Calculated properties

Crystal; Symmetry; Case; Functional; E_vac − EF [eV]; observed
Ti3Nb3Sn2(10-11) slab; R32; -; r2SCAN meta-GGA; 3.65; -
Ta4NiGa; P4/mcc; (310) surface, no spin; r2SCAN meta-GGA; 4.24; -
Sc4NiAu3(110) slab; P4/mmm; no spin; r2SCAN meta-GGA; 3.59; -
CaMnFeGe2(103) slab; P4/nmm; -; r2SCAN meta-GGA; 4.06; -
orthorhombic Ag3Sn(001) slab; -; -; r2SCAN meta-GGA; 4.35; -
rock-salt DyP(100) slab; -; -; r2SCAN meta-GGA; 4.11; -
MnFe2B4(112) slab; Immm; -; DFT (PBEsol); 5.22; -
Mg4Rh3Au(01-18) slab; R-3m; -; r2SCAN meta-GGA; 4.21; -
Sm2Pt3Ge5; Ibam; (021) surface; r2SCAN meta-GGA; 4.24; -
rock-salt TiC; Fm-3m; (100) surface; r2SCAN meta-GGA; 4.61; work function 4.1 eV (rocksalt, (100) face)
Fe6Ga2B(111) slab; Fm-3m; -; r2SCAN meta-GGA; 4.68; -
CaCr4C4; I4/m; (130) surface; r2SCAN meta-GGA; 3.57; -